Task: estimate the DFT (PBEsol) result for a (11-20)-oriented surface of hexagonal nickel(II) telluride (7.9 Å film).
Answer: surface energy γ 0.65 J m⁻²

Q: What does PBE+D4 give for Zn8Se3STe4 [I-4m2]?
A: The mean atomic volume is 25.2 Å^3/atom.

Q: What does BLYP give for Re18SeN5 [R3] (far pair)?
A: The DOS within ~0.4 eV of E_F is 0.439 states/eV per atom.

Task: estimate the WC result for the (010) surface of MgCdZn2Te4 [Cm] (11.2 Å film).
Answer: calculated minimum direct band gap 1.617 eV

Q: What does DFT (PBEsol) give for hafnium at the yttrium position in YMg2B6 [P2/m] (1 in 4)?
A: The DOS within ~0.4 eV of E_F is 0.185 states/eV per atom.

Task: estimate the PET-MAD-S 1.6 (machine-learned potential) result for a (11-20)-oriented surface of Al2CS [R3m] (5.1 Å film).
Answer: surface energy γ 1.00 J m⁻²

Q: What does LAK give for Si3Ge5 [P-43m]?
A: The enthalpy of mixing ΔH_mix with respect to pure Fd-3m silicon and Fd-3m germanium is 35.99 meV per atom.

Task: estimate the hybrid DFT (HSE06) result for a sheet of WMoS4 [C2/m] (2 layers).
Answer: electron affinity χ 3.98 eV

Task: estimate the AM05 result for TiZrHfN3 [P3m1].
Answer: DOS within ~0.4 eV of E_F 0.339 states/eV per atom

Q: What does PW91 give for vanadium at the chromium position in chromium tetraboride (CrB4) [Immm] (25% V)?
A: The DOS within ~0.4 eV of E_F is 0.192 states/eV per atom.

Task: estimate the RPBE result for a neutral silicon antisite on the titanium site in titanium monosilicide (TiSi) [Cmmm] (32-atom cell).
Answer: DOS within ~0.4 eV of E_F 0.634 states/eV per atom

Task: estimate the rigid-ion Morse (force field) result for Ruddlesden-Popper ZrBa2O4 [I4/mmm].
Answer: mean atomic volume 17.0 Å^3/atom
As measured, it has a volume of 17.16 Å³/atom (diffraction).

Q: What does DFT (PBE) give for a (001)-oriented surface of TiHfN2 [Pmmn] (5.3 Å film)?
A: The nearest-neighbor distance averaged over all atoms is 2.138 Å, the slab thickness between the outermost nuclei is 3.841 Å and the closest atom–atom distance is 2.135 Å.

Q: What does PET-MAD-S 1.6 (machine-learned potential) give for a (11-20)-oriented surface of Sn2AuPd2 [P3m1] (6.7 Å film)?
A: The surface energy γ is 0.90 J m⁻².

Task: estimate the DFT (PBE) result for a (001)-oriented surface of NiRuSi2 [P21] (9.1 Å film) (remark: doubtful: it includes the strain energy of another functional's geometry).
Answer: surface energy γ 1.80 J m⁻²

Task: estimate the PW91 result for a (11-20)-oriented surface of B2NP [R3m] (8.7 Å film).
Answer: electron affinity χ 4.59 eV

Q: What does PET-OMat-S+D3(BJ) (machine-learned potential) give for a (010)-oriented surface of BaSbBr [Fdd2] (12.8 Å film)?
A: The surface energy γ is 0.39 J m⁻².

Q: What does PET-MAD-S 1.6 (machine-learned potential) give for a neutral vacant yttrium site in rocksalt yttrium antimonide [Fm-3m] (32-atom cell, Y-rich)?
A: The energy of formation is 4.42 eV.

Q: What does PBE+D3(BJ) give for a sheet of VBiC2 [P3m1] (1 layer) (remark: doubtful)?
A: The cleavage energy is 0.62 J m⁻².

Q: What does DFT (PBEsol) give for lead at the indium position in TiInF4 [P-43m] (1 in 4)?
A: The average distance from the dopant site to its 4 nearest neighbors is 3.453 Å and the relative variation of the volume per atom is 13.97 %.

Q: What does DFT (r2SCAN) give for L12-ordered Au3Ag?
A: The polycrystalline longitudinal sound velocity is 3.224 km/s, the polycrystalline transverse sound velocity is 1.200 km/s and the Debye temperature from elastic wave velocities is 156.5 K.

Q: What does DFT (PBEsol) give for TaTiGe2Si2 [C2]?
A: The enthalpy of formation is -0.50 eV/atom.

Q: What does optB88-vdW give for In2PAs [I-42d] (remark: doubtful: it includes the strain energy of another functional's geometry)?
A: The enthalpy of formation is -0.23 eV/atom.

Task: estimate the DFT-LDA result for ZrTe2 [P-3m1].
Answer: DOS within ~0.2 eV of E_F 0.346 states/eV per atom and mean carrier speed at the Fermi energy 5.434 10⁵ m/s